First-principles data

PBEsol gives PdSi₄ (Ccce) a mean atomic volume of 15.0 Å³ per atom.

When CV2 (Pbcn) is measured, the volume is 10.99 Å³/atom (diffraction). PBEsol predicts that α-CV₂ has a mean atomic volume of 10.6 Å³ per atom.

r²SCAN predicts that HfMnIrSn (F-43m) has a mean atomic volume of 16.0 Å³ per atom.

Measurements on CoSi2 (Fm-3m) find a volume of 12.87 Å³/atom (diffraction). HSE06 predicts that cobalt disilicide (C2/m) has a mean atomic volume of 12.2 Å³ per atom.

r²SCAN predicts that AgLi2IrH6 (P-3m1) has a mean atomic volume of 10.6 Å³ per atom.

SevenNet-0 (machine-learned potential) predicts that Ti₂RuNiBi₂ (I-42d) has a mean atomic volume of 19.8 Å³ per atom.

SevenNet-0 (machine-learned potential) predicts that Nb₄Mo₈IrRh₃ (Cm) has a mean atomic volume of 16.2 Å³ per atom.

PBEsol predicts that Ni₂Cu₇Sn₃ (P3m1) has a mean atomic volume of 13.5 Å³ per atom.

PBEsol gives Ru₄CoAl₃ (P4/mmm) (remark: not the ground state) a mean atomic volume of 12.8 Å³ per atom.

PBEsol predicts that ordered In₀.₇₅Al₀.₂₅As (Cm) has a mean atomic volume of 26.8 Å³ per atom.

r2SCAN+SOC gives W2Pd3Pt3 (C222) a mean atomic volume of 15.0 Å³ per atom.

HSE06 gives V₆WFe (Amm2) (-0.5% isotropic strain within the (001) plane) a mean atomic volume of 12.9 Å³ per atom.

In the lab, MnAlGe (P4/nmm) shows a volume of 15.15 Å³/atom (diffraction). PBEsol gives manganese aluminum germanide (Pmmn) (spin-parallel state) a mean atomic volume of 14.4 Å³ per atom.

r²SCAN gives Sn7Pb7Si2 (P3m1) a mean atomic volume of 35.9 Å³ per atom.

PBEsol gives Au₂NiIn (I4/mmm) a mean atomic volume of 16.1 Å³ per atom.

PBEsol predicts that ordered AlSb₀.₂₅As₀.₇₅ (Amm2) has a mean atomic volume of 24.5 Å³ per atom.